Formula  Symmetry  System  Method  Remark  Result  measured
HfZrTaSe6  R3  -  HSE12s  -  calculated band gap 0.00 eV  -
HfVPd10  C2/m  -  PET-OMat-S (machine-learned potential)  -  B_0 166 GPa  -
Sr2CaRuO6  I4/m  -0.8% biaxial strain in the (001) plane  GGA-PBEsol  -  calculated band gap 0.00 eV  -
ikunolite (Bi4S3)  R-3m  -  LAK  doubtful: it relaxed to a cell whose proportions differ from the given one's by over 8%  volume per atom 31.9 Å³ per atom  volume = 27.83 Å³/atom (diffraction)